When the (11-20) surface of NNbTa (space group P3m1) (d_slab = 7.7 Å) is calculated with r²SCAN, the work function is 3.62 eV.
When the (100) surface of D022 titanium trialuminide (d_slab = 7.6 Å) is calculated with LDA, the work function is 4.55 eV.
Measurements on TaS2 (P63/mmc) find a work function of 5.6 eV. When a sheet of 3R-tantalum disulfide (space group R3m) (number of layers: 4) is calculated with LDA, the work function is 6.21 eV.
When the (11-20) surface of Pb2CGe (space group R3m) (9.9 Å film) is calculated with r²SCAN+SOC, the work function is 4.03 eV.
We ran r²SCAN on the (010) surface of NiPdSi2 (space group P21/m) (d_slab = 5.1 Å) and found that its work function is 4.61 eV.
When the (11-20) surface of rhodium germanide (space group P63mc) (d_slab = 5.6 Å) is calculated with LDA, the work function is 4.66 eV.
When the (110) surface of full-Heusler CrRu2Si (d_slab = 8.3 Å) is calculated with GGA-PBEsol (remark: not the ground state), the work function is 4.79 eV.
When the (110) surface of NiRu (space group P4/mmm) (d_slab = 9.1 Å) is calculated with r²SCAN, the work function is 4.88 eV.